First-principles data

GGA-PBE predicts that hexagonal ordered Zr₀.₅Ti₀.₅Ge in P6̄m2 has an E_form of -0.61 eV/atom.
SevenNet-0+D3(BJ) (machine-learned potential) predicts that tetragonal niobium oxyphosphate (NbPO₅) in P4/nmm has a mean atomic volume of 12.4 A^3/atom. Experiment gives NbPO5 (P4/n) a volume of 11.97 Å³/atom (diffraction).
PBEsol+D3(BJ) gives rhombohedral CdAl in R3̄m (remark: doubtful: it includes the strain energy of another functional's geometry) an E_form of 0.12 eV/atom.
r²SCAN gives monoclinic lithium sulfate a cell length a of 8.442 Å, a b-axis lattice constant of 4.946 Å, a theoretical density of 2.236 g/cm3, an average nearest-neighbor distance of 1.604 Å, a β (conventional cell) of 107.7 degrees and a smallest interatomic separation of 1.478 Å. As measured, Li2SO4 (P21/c) has a = 8.474 Å (diffraction, on the paper's own axes) and a density of 2.22 g/cm³ (monoclinic).
LDA gives C14 ZrMn₂ in P6₃/mmc an electronic density of states near the Fermi level (within about 0.4 eV) of 1.385 states/eV per atom and a maximum local spin moment of 0.000 Bohr magnetons.
PBE+D3(BJ) gives trigonal PtSeTe in P3m1 a mean atomic volume of 21.9 A^3/atom.
PET-OMAD-S (machine-learned potential) predicts that trigonal HfWCN in P31m has a G_Hill of 175.4 GPa, a Hill Young's modulus E_H of 436.3 GPa, a frequency of the highest optical mode at Γ in the computed cell of 716.0 cm⁻¹ and a formation energy referenced to the P6̄m2 phases of HfWN₂ and HfWC₂ of -85.23 meV atom⁻¹.
PBE0@PBE gives the trigonal ordered In₀.₅Al₀.₅N (112̄0) surface in P3m1 (5.0 Å film) an E_vac − E_CBM of 3.84 eV.